Sr3TaAs3O (Pnma): calculated and measured properties

Volume. Calculations give 28.04 Å³/atom with hybrid DFT (HSE06), 27.61 Å³/atom with r²SCAN+rVV10 and 28.02 Å³/atom with DFT (r2SCAN). Experiment gives 27.70 Å³/atom (293 K, diffraction).